Calculated properties

At the HSE06@PBE level, the (001) surface of NaH in Fm-3m (7.2 Å film) shows a computed bandgap energy of 4.07 eV. According to DFT-LDA, the (11-20) surface of MgGeN2 in R3m (4.8 Å film) (remark: doubtful: it includes the strain energy of another functional's geometry) has a surface formation energy of 1.61 J m⁻². According to HSE06@PBE, the (010) facet of GeSi3 in Pmc21, no. 26 (6.7-Å-thick slab passivated with hydrogen) has an electron affinity of 3.22 eV. At the GGA-PBE level, the (0001) facet of hcp Ir in P63/mmc, no. 194 (slab thickness = 11.1 Å) shows a DOS within ~0.2 eV of EF of 1.141 states/eV per atom. According to GGA-PBE, CdMn3Te4 in P-3m1, no. 164 (remark: not the ground state) has a computed bandgap energy of 0.00 eV. At the PET-MAD-S 1.6 (machine-learned potential) level, the (010) facet of RbAgHfTe3 in P21/m, no. 11 (slab thickness = 6.3 Å) shows a surface formation energy of 0.46 J m⁻². At the GGA-PBEsol level, the (11-20) surface of Ge2SiC in P3m1 (3.5 Å film) shows a nearest-neighbor distance averaged over all atoms of 2.019 angstrom, a distance between the top and bottom atomic planes of the slab of 2.884 angstrom and a smallest interatomic separation of 1.762 angstrom. According to vdW-DF-C09, In2GaAlSbAs3 in Cm, no. 8 has an E_form of -0.22 eV/atom. According to GGA-PBEsol, the (001) facet of Pd4Se in P-421c, no. 114 (slab thickness = 8.5 Å) has a DOS within ~0.2 eV of EF of 0.718 states/eV per atom. At the r²SCAN level, the (11-20) facet of Ni2AsSb in P-6m2, no. 187 (slab thickness = 7.5 Å) shows a surface formation energy of 0.99 J m⁻². According to vdW-DF-C09, N-site As (site 1 of 2) in TaNbN in P31m, no. 157 (1 of 9 replaced) (remark: doubtful: it includes the strain energy of another functional's geometry) has an energy of substitution of 6.22 eV. At the GGA-PBE level, a (110) thin film of Mg2Si (~11 Å thick, outermost Mg replaced by Be) shows a nearest-neighbor distance averaged over all atoms of 2.522 angstrom, a thickness d from the bottommost to the topmost atom of 8.638 angstrom and a separation between a replacement atom and the closest atom in the rest of the thin film of 2.400 angstrom. At the GGA-PBE level, F-site S in Cs2NaYF6 in Fm-3m, no. 225 (8.33% S doping) shows a cell spin magnetic moment of 1 Bohr magnetons and a highest spin moment of any atom of 0.666 Bohr magnetons. At the GGA-PBE level, the (010) facet of HfIn in Pnma, no. 62 (slab thickness = 4.1 Å) (remark: doubtful: it includes the strain energy of another functional's geometry) shows a surface formation energy of 1.16 J m⁻². At the AM05 level, a neutral Mo-on-Te antisite in MoSTe in P-3m1 (under +3% of biaxial strain in the (0001) plane (on the ordered crystal's own axes), 24-atom cell) shows a highest spin moment of any atom of 1.400 Bohr magnetons. According to GGA-PBEsol, a neutral Nb vacancy defect in NbVC2 in R-3m, no. 166 (28-atom cell, chemical potentials of the pure elements) has an E_f of 4.79 eV. At the GGA-PBEsol level, the (11-20) surface of ScIn3C3 in P-6m2 (7.6 Å film) shows a computed bandgap energy of 0.00 eV. According to vdW-DF-cx, B substituting for C (next to 3 Si and 1 Sn) in GeSiCSn in Pm (16.7% B) has a DOS within ~0.4 eV of EF of 0.093 states/eV per atom. At the GGA-PBEsol level, P-site As in ThCr2Si2-type BaZn2P2 (1 of 10 replaced) shows a DOS within ~0.4 eV of EF of 0.092 states/eV per atom. At the GGA-PBE level, the (11-20) facet of Pb5S2Se2Te in R-3m, no. 166 (slab thickness = 4.3 Å) shows an ionization energy of 4.71 eV. According to GGA-PBE, Ni-site Pt in C15 HfNi2 (1 of 16 replaced) has a lattice constant a of 6.961 angstrom, an average of the 6 shortest interatomic distances from the doping site of 2.534 angstrom and a change in average atomic volume of 1.732 %. At the HSE06+D3(BJ) level, Mg3ZnS4 in Pm-3m, no. 221 shows a computed widest band gap in the vicinity of the Fermi level of 1.198 eV and a computed E_LUMO − E_HOMO of 1.198 eV. According to PBE0@PBE, HfSSe in P3m1, no. 156 has a computed bandgap energy of 2.01 eV. At the DFT-LDA level, an isolated sheet of CrSBr in Pmmn, no. 59 (thickness of 2 layers) shows a highest spin moment of any atom of 2.711 Bohr magnetons. According to DFT-LDA, the (001) facet of rock-salt CaSe in Fm-3m, no. 225 (slab thickness = 8.8 Å) (remark: doubtful: it includes the strain energy of another functional's geometry) has a surface formation energy of 0.55 J m⁻². At the GGA-PBE level, Pb4SnS3Te2 in I4mm, no. 107 shows a softest optical mode frequency at q = 0 (negative if unstable) of -58.42 cm⁻¹. At the r²SCAN level, the (110) surface of Li3Ag2 in P4/mmm (6.7 Å film) (remark: doubtful) shows a DOS within ~0.2 eV of EF of 0.341 states/eV per atom. According to GGA-PBEsol, a (101) thin film of Hf2Ge (~8 Å thick, outermost Hf replaced by Zn) has a DOS within ~0.2 eV of EF of 0.487 states/eV per atom. At the RPBE level, In2AlGa2As4Sb in Cm, no. 8 shows a computed bandgap energy of 0.26 eV. At the GGA-PBE level, MgZn2O3 in P3m1, no. 156 shows a computed widest band gap in the vicinity of the Fermi level of 1.190 eV and a computed E_LUMO − E_HOMO of 1.190 eV. Experimentally, MgZn2O3 (alloy, P63mc) has a band gap of 3.99 eV (film, optical transmission). At the HSE06+D3(BJ) level, the (11-20) facet of SrCaO2 in P-6m2, no. 187 (slab thickness = 6.8 Å) shows an ionization energy of 2.95 eV. At the GGA-PBE level, the (11-20) facet of wurtzite InSb in P63mc, no. 186 (slab thickness = 6.8 Å) (remark: doubtful: it includes the strain energy of another functional's geometry) shows a surface formation energy of 0.30 J m⁻².